DFT results

| Formula | Symmetry | System | Method | Remark | Result | measured |
|---|---|---|---|---|---|---|
| Cu6SbSn | P-6m2 | - | SevenNet-l3i5 (machine-learned potential) | - | elastic constant C44 23.77 GPa; isotropic Poisson ratio (VRH) 0.442; vL (polycrystal) 3.688 km s⁻¹; aggregate shear-wave velocity VS 1.193 km s⁻¹; θD^el 165.3 K | - |
| Ga4B3Sb7 | R3 | - | MVS | - | harmonic mean of the directional hole effective masses 0.175 m₀ | - |
| LiYbCd | P-6m2 | - | DFT-PBEsol | - | atomic volume 24.1 Å3/atom | - |
| tetragonal LuIrFeB2 (lutetium iridium iron boride) | I-4m2 | - | r²SCAN+rVV10 | - | atomic volume 12.3 Å3/atom | - |
| triclinic C6H4ClN3 | P-1 | - | r²SCAN+D3(BJ) | - | atomic volume 10.4 Å3/atom | volume 10.63 Å³/atom (100 K, diffraction) |
| monoclinic As4Se2S3 | C2/c | -3.6% strain applied along the [100] axis | HSE06+D3(BJ) | - | calculated lowest direct bandgap 1.395 eV; harmonic mean of the directional hole effective masses 0.388 m₀; median optical transition energy E_med 4.574 eV | - |
| orthorhombic U2CoPtGe (uranium cobalt platinum germanide) | Pmc21 | - | DFT (LDA) | doubtful: it includes the strain energy of another functional's geometry | ΔEf -0.34 eV atom⁻¹ | - |
| monoclinic BaAs3 (barium arsenide) | C2/m | -1% strain applied along the [001] axis | DFT-r2SCAN | - | unit-cell edge length a 10.24 angstrom; b 7.854 angstrom; c-axis lattice parameter 6.037 angstrom; volumetric mass density 5.388 g/cc; mean nearest-neighbor separation 2.660 angstrom; shortest Ba–X distance (X in the first shell) 3.275 angstrom | BaAs3 (C2/m): a = 10.162 Å (quoted crystal data, on the paper's own axes) |
| rhombohedral Cd2Zn5S7 (cadmium zinc sulfide) | R3m | - | DFT-PBEsol | - | atomic volume 20.7 Å3/atom | - |
| cubic W4NiGaS8 (tungsten nickel gallium sulfide) | F-43m | - | DFT-PBEsol | - | ΔEf -0.69 eV atom⁻¹ | - |
| NiTlSe | C2/m | on the lattice of PtTlSe | PBEsol+DMFT | - | largest screened d-shell local moment in the paramagnetic phase 0.107 Bohr magnetons; largest instantaneous d-shell magnetic moment 0.996 Bohr magnetons; quasiparticle mass enhancement 1.324 | - |
| 3C-SiC | F-43m | +2% biaxial strain in the (111) plane, other dimensions held | DFT-PBEsol | - | mean nearest-neighbor separation 1.895 angstrom; shortest C–X distance (X in the first shell) 1.895 angstrom; distance from C to its farthest first-shell neighbor 1.917 angstrom | - |